First-principles data

Q: What does LDA give for KGaO2 (space group P-3m1, #164)?
A: The calculated minimum direct band gap is 3.485 eV.

When CuAl (C2/m) is measured, the volume is 14.03 Å³/atom (diffraction).
Task: estimate the LDA result for CuAl (space group Pmma, #51).
Answer: volume per atom 12.6 A^3/atom

Q: What does PBEsol give for Cs2AgAuTe2 (space group P-6m2, #187) (-0.5% [0001] uniaxial strain)?
A: The calculated energy gap is 0.00 eV.

Q: What does r2SCAN+SOC give for Cu2ZnHfSe4 (space group I-42m, #121)?
A: The volume per atom is 22.9 A^3/atom.

Q: What does PBEsol give for Sb2GeO5 (space group Cmc21)?
A: The incompressibility is 63 GPa.

Task: estimate the PET-OMAD-S (machine-learned potential) result for TiRhAl6 (space group P4/mmm).
Answer: incompressibility 113 GPa

Q: What does r²SCAN give for TaAu5 (space group C2/m, #12)?
A: The formation enthalpy is 0.01 eV atom⁻¹.

Q: What does LDA give for In3Al2AsSb4 (space group R3m, #160) (pressurized to 2 GPa)?
A: The volume per atom is 29.2 A^3/atom.

Task: estimate the HISS result for Sr2AuO4 (space group I4/mmm, #139).
Answer: incompressibility 132 GPa

Task: estimate the HSE06 result for SnGeSTe (space group Pmn21).
Answer: calculated energy gap 1.03 eV

Q: What does r2SCAN+D3(BJ)-ATM give for Y2AlN3 (space group Immm)?
A: The lowest optical phonon frequency at Γ (imaginary shown as negative) is -296.7 1/cm, the average high-frequency dielectric constant is 7.716 and the n∞ (orientational average) is 2.778.

Task: estimate the r²SCAN result for Cd2Zn3S4Se (space group I-4m2).
Answer: CBM effective mass 0.17 m0

Task: estimate the r2SCAN+rVV10 result for CaGaInS4 (space group P4/nbm, #125).
Answer: volume per atom 22.8 A^3/atom

Q: What does PBEsol give for Sr3S2Se (space group P-3m1, #164)?
A: The formation enthalpy is -2.16 eV atom⁻¹.

Task: estimate the HSE06 result for Cs2RbTlCl4 (space group I4/mmm, #139).
Answer: calculated minimum direct band gap 4.981 eV

Q: What does TM give for Mg3CuAl3Si2 (space group P-62m, #189)?
A: The calculated energy gap is 0.00 eV.

Q: What does PBEsol give for HfCo2B2 (space group I4/mmm, #139)?
A: The formation enthalpy is -0.75 eV atom⁻¹.

Q: What does PBEsol give for Ti2MoAl2 (space group C2/m, #12)?
A: The volume per atom is 15.6 A^3/atom.

Q: What does PBEsol give for CuAlSTe (space group Cc) (+3% biaxial strain in the (001) plane)?
A: The calculated energy gap is 1.17 eV.

Measurements on unstrained Ta3AlC2 (P63/mmc) find a volume of 13.18 Å³/atom (293 K, diffraction).
Q: What does PBEsol give for Ta3AlC2 MAX phase (+0.5% [0001] uniaxial strain)?
A: The volume per atom is 13.1 A^3/atom.

Q: What does r2SCAN+rVV10 give for SnGe2Br6 (space group C2/m, #12)?
A: The CBM effective mass is 0.40 m0.

Task: estimate the HSEsol result for ordered CdS0.5Se0.5 (space group R3m, #160) ((0001)-plane biaxial strain: -3%).
Answer: calculated minimum direct band gap 1.393 eV

Task: estimate the AM05 result for MoP2 (space group C2/m, #12) ((001)-plane biaxial strain: -3%) (remark: doubtful: the average over energy may be far from the value at the Fermi level itself, and can even change the other way).
Answer: DOS near EF (about ±0.2 eV) 0.213 states/eV per atom

Q: What does HISS give for NbRhCo2Ni2 (space group Imm2, #44)?
A: The net spin moment is 0.98 μ_B/atom.

Q: What does r²SCAN give for BeZn2CdS4 (space group P-42m, #111)?
A: The ρ is 4.056 g cm⁻³, the mean nearest-neighbour distance is 2.246 Å, the cell parameter a is 5.414 Å, the c is 5.314 Å and the ⟨d⟩ from the S site to its 4 NNs is 2.336 Å.

Task: estimate the PBEsol result for MoNi2 (space group Fd-3m).
Answer: DOS near EF (about ±0.2 eV) 1.326 states/eV per atom, Voigt–Reuss–Hill shear modulus 130.4 GPa, Hill Young's modulus EH 337.0 GPa, elastic stiffness constant C11 437.4 GPa, elastic stiffness constant C12 187.1 GPa and elastic stiffness constant C44 134.0 GPa

Q: What does r²SCAN give for Hf4W (space group I4/m, #87) (remark: without LO-TO splitting)?
A: The top zone-centre optical mode is 160 1/cm.

Q: What does optB88-vdW give for ordered GeI0.5Br1.5 (space group P-3m1, #164) (remark: doubtful: it includes the strain energy of another functional's geometry)?
A: The alloy formation enthalpy from the P-3m1 parent compounds GeI2 and GeBr2 is 5.196 meV atom⁻¹.

Q: What does PBEsol give for Mo2Ga (space group I4/mmm, #139)?
A: The ρph(300 K) in the ab plane is 60.05 μΩ cm, the ρph(300 K) along c is 43.96 μΩ cm, the dimensionless electron–phonon coupling λel-ph is 1.302 and the electron mean free path at room temperature is 2.484 nm.

Task: estimate the r²SCAN result for ordered Mg0.5Zn0.5S (space group R3m, #160) ((0001)-plane biaxial strain: -3%).
Answer: calculated minimum direct band gap 3.142 eV

Task: estimate the HSE06 result for La3AuS6 (space group P-1) (-2.4% biaxial strain in the (001) plane).
Answer: cell parameter a 4.454 Å, length of lattice vector b 6.684 Å, c 8.787 Å, ρ 5.254 g cm⁻³, mean nearest-neighbour distance 2.590 Å and minimum first-shell coordination distance d_min of S 2.351 Å

Q: What does LDA give for Hg2Zn2Se3Te (space group Pm, #6)?
A: The volume per atom is 26.2 A^3/atom.